DFT results

[DFT-PBE] cesium europium iodide CsEuI3 (Pnma): computed minimum direct energy gap = 1.25 eV
[HSEsol] zinc beryllium telluride ZnBeTe2 (I-42d): computed minimum direct energy gap = 2.69 eV, mass density = 5.53 g/cm^3, decomposition energy (negative if stable) = 8 meV atom⁻¹
[DFT-HSE06] FeRhSb5Se (P1): computed minimum direct energy gap = 0.57 eV
[HSEsol] RbAuSe (Cmcm): computed minimum direct energy gap = 2.85 eV, computed Eg^SOC = 2.47 eV, mass density = 6.22 g/cm^3, decomposition energy (negative if stable) = -39 meV atom⁻¹
[HSE06+D3] CsBHBr3 (P21/c): computed minimum direct energy gap = 6.12 eV, mass density = 3.76 g/cm^3, decomposition energy (negative if stable) = 8 meV atom⁻¹
[DFT-HSE06] RaBaHf2O6 (Fm-3m): computed minimum direct energy gap = 5.20 eV, mass density = 9.18 g/cm^3, decomposition energy (negative if stable) = 1 meV atom⁻¹
[DFT-HSE06] La3PSe5Th (P2_1/m): computed minimum direct energy gap = 0.71 eV
[DFT-HSE06] lithium yttrium sulfide LiYS2 (P4/mmm): computed minimum direct energy gap = 1.35 eV, mass density = 3.30 g/cm^3, decomposition energy (negative if stable) = 80 meV atom⁻¹
[r2SCAN+U] lithium nickel aluminum oxide Li5Ni8Al5O18 (Cm): computed minimum direct energy gap = 3.33 eV
[r2SCAN+rVV10] BaTeO3 (P21/m): computed minimum direct energy gap = 3.12 eV; vs lab value: smallest direct gap = 3.8 eV (powder, diffuse reflectance)
[DFT-HSE06] BaPbBr4 (P-1): computed minimum direct energy gap = 4.50 eV
[r2SCAN+rVV10] BaCoOS (Cmcm): computed minimum direct energy gap = 1.30 eV; vs lab value: band gap = 1.3 eV (single crystal, 295 K, optical conductivity from reflectance)